DFT results

| crystal | symmetry | system | theory | remark | cell volume per atom [Å³ per atom] | experiment |
|---|---|---|---|---|---|---|
| Pt2GeSi | P4/mmm | P = 8 GPa | PET-OMat-S (machine-learned potential) | - | 15 | - |
| HgZnTe2 | P3m1 | - | PET-OMat-S (machine-learned potential) | - | 33 | - |
| Cd3F2Br4 | I4/mmm | P = 4.5 GPa | PET-OMat-S (machine-learned potential) | - | 28 | - |
| CaPbHfTiO6 | Pm | P = 6 GPa | LAK | doubtful: the cells may differ in a second way, such as a distortion that only some of them made, so their differences needn't come from the stated change | 13 | - |
| In3GaP4 | P3m1 | - | r2SCAN | - | 24 | - |
| Li4Ga4S3Se5 | P3m1 | - | LDA | - | 20 | - |
| In2Ga2SiO8 | C2/m | - | PBEsol | - | 12 | - |
| Ga5P4Sb | I-4m2 | - | BLYP | - | 24 | - |
| TiWNS | P-6m2 | - | PET-OMat-S (machine-learned potential) | - | 13 | - |
| AgBiSe2 (silver bismuth selenide) | P4/mmm | - | LDA | - | 24 | AgBiSe2 (R-3m): volume = 24.77 Å³/atom (diffraction) |
| Ni3Al (trinickel aluminide) | Fm-3m | - | EAM (force field) | - | 11 | - |
| Ba6SiN2Te | P-6m2 | - | MACE-MPA-0 (machine-learned potential) | - | 32 | - |
| Cd2SSe | Cm | biaxial ε∥ = +0.5%, (100) plane | PBE | - | 28 | - |
| PbRu3O8 | C2/m | - | GFN1-xTB (tight binding) | - | 12 | - |
| SnSiGe2 | P3m1 | +1% biaxial strain in the (0001) plane | LDA | - | 24 | - |
| Sc4Mn2In5 | Ibam | - | PBE | - | 22 | - |
| Si2C3 | R3m | - | r2SCAN+rVV10 | - | 10 | - |
| Pb2AlNbO6 | Pmm2 | biaxial ε∥ = -0.75%, (001) plane | LDA | - | 12 | - |
| Cu3Au-type PtNi3 | - | - | SevenNet-0 (machine-learned potential) | - | 12 | - |
| CsInHf2O6 | P4/mmm | - | SevenNet-l3i5 (machine-learned potential) | - | 14 | - |
| CoMnVS4 | Imma | - | PBE | - | 17 | - |
| W2C (tungsten semicarbide) | P-31m | biaxial ε∥ = -2.25%, (0001) plane | r2SCAN | - | 12 | - |
| Sn4GeS5Se5 | P3m1 | -3% biaxial strain in the (0001) plane | PET-OMat-S+D3(BJ) (machine-learned potential) | - | 23 | - |
| VNbO4 | Cmmm | -3.6% uniaxial strain along [100] | PBEsol | - | 11 | - |